Computed values

ScBC (space group P63/mmc) was studied in GGA-PBEsol, where its bulk resistivity at room temperature equals 5.7 micro-ohm cm.
ZrRuNiZn (space group F-43m, #216) was studied in r²SCAN (remark: doubtful: two programs disagree under PBEsol), where its bulk resistivity at room temperature equals 20.0 micro-ohm cm.
Within GGA-PBEsol, HfZnNiAl (space group F-43m) (remark: doubtful: two programs disagree under PBEsol) is found to have a bulk resistivity at room temperature of 26.1 micro-ohm cm.
NbVTa<sub>2</sub> (space group Fm-3m, #225) was studied in GGA-PBEsol, where its bulk resistivity at room temperature equals 18.7 micro-ohm cm.
LaRuCoAs<sub>2</sub> (space group I-4m2, #119) was studied in GGA-PBEsol, where its bulk resistivity at room temperature equals 56.1 micro-ohm cm.
Ta<sub>2</sub>Ge (space group I4/mmm, #139) was studied in GGA-PBEsol, where its bulk resistivity at room temperature equals 20.4 micro-ohm cm. When Ta2Ge (phase not stated) is measured, the resistivity is 330 μΩ cm (298 K).
CaF2-type NiSi<sub>2</sub> (+1% uniaxial strain along [110]) was studied in r²SCAN, where its bulk resistivity at room temperature equals 11.6 micro-ohm cm. When unstrained NiSi2 (Fm-3m) is measured, the resistivity is 50 μΩ cm (approximate value, silicide formed at 750 C).
Ag<sub>3</sub>Al<sub>5</sub> (space group Amm2, #38) was studied in GGA-PBEsol, where its bulk resistivity at room temperature equals 10.2 micro-ohm cm.
NiGaAl (space group F-43m, #216) was studied in GGA-PBEsol, where its bulk resistivity at room temperature equals 5.7 micro-ohm cm.
Ti<sub>2</sub>IrCu<sub>5</sub> (space group C222, #21) was studied in GGA-PBEsol, where its bulk resistivity at room temperature equals 39.5 micro-ohm cm.
NbO (space group Pm-3m, #221) (+1% uniaxial strain along [111], other dimensions held) was studied in GGA-PBEsol, where its bulk resistivity at room temperature equals 15.3 micro-ohm cm. Experimentally, unstrained NbO (Pm-3m) has a resistivity of 21 μΩ cm (295 K).
ZnAlB<sub>4</sub> (space group Immm, #71) was studied in r²SCAN, where its bulk resistivity at room temperature equals 5.1 micro-ohm cm.
TaIr (space group I41/amd) was studied in GGA-PBEsol, where its bulk resistivity at room temperature equals 25.2 micro-ohm cm.
Within r²SCAN, Ta<sub>3</sub>W<sub>2</sub> (space group I4/mmm, #139) is found to have a bulk resistivity at room temperature of 10.3 micro-ohm cm. Measurements on Ta0.6W0.4 (alloy, Im-3m) find a resistivity of 31 μΩ cm (polycrystal, powder metallurgy, read from smoothed curve).
Within r²SCAN, Zr<sub>2</sub>CuAs<sub>4</sub> (space group P-4m2, #115) is found to have a bulk resistivity at room temperature of 18.6 micro-ohm cm.
Within GGA-PBEsol, MoAlSi (space group P3212) (on the lattice of TaAlSi) is found to have a bulk resistivity at room temperature of 59.3 micro-ohm cm.
Rh2PdSi2 (space group P4/mbm) was studied in r²SCAN, where its bulk resistivity at room temperature equals 17.9 micro-ohm cm.
Ti<sub>2</sub>Ni<sub>2</sub>GeSi (space group P4mm, #99) was studied in GGA-PBEsol (remark: doubtful), where its bulk resistivity at room temperature equals 37.6 micro-ohm cm.
Ti<sub>2</sub>HfMoC<sub>4</sub> (space group P2/m, #10) was studied in GGA-PBEsol, where its bulk resistivity at room temperature equals 34.8 micro-ohm cm.
Within r²SCAN, AgLaPtAu (space group R3m, #160) is found to have a bulk resistivity at room temperature of 21.0 micro-ohm cm.
Within GGA-PBEsol, Mo6IrAl (space group Pm-3) is found to have a bulk resistivity at room temperature of 75.1 micro-ohm cm.
Within GGA-PBEsol, W<sub>2</sub>IrPt (space group Pmm2, #25) is found to have a bulk resistivity at room temperature of 12.1 micro-ohm cm.
Within r²SCAN, LaZrCu<sub>2</sub>Sb<sub>2</sub> (space group P-3m1, #164) is found to have a bulk resistivity at room temperature of 58.0 micro-ohm cm.
Mg<sub>2</sub>AuAg (space group P4/mmm, #123) was studied in r²SCAN, where its bulk resistivity at room temperature equals 5.1 micro-ohm cm.